cubic NbO in Pm-3m, #221, +1% [111] uniaxial strain by PBEsol => resistivity from phonons at 300 K (in the basal plane) 14.93 μΩ cm, resistivity from phonons at 300 K (along c) 15.09 μΩ cm, electron-phonon coupling constant λ 0.470, electrons' mean free path at 300 K 9.008 nm [measured: unstrained NbO (NaCl type, Pm-3m): resistivity 13 μΩ cm (300 K); unstrained NbO (Pm-3m): resistivity 21 μΩ cm (295 K)]
hexagonal ordered Hf1.5Zr0.5MoN3 in P-6m2, #187 by PBEsol (remark: doubtful) => resistivity from phonons at 300 K (in the basal plane) 153.9 μΩ cm, resistivity from phonons at 300 K (along c) 151.6 μΩ cm, electron-phonon coupling constant λ 1.309, electrons' mean free path at 300 K 1.379 nm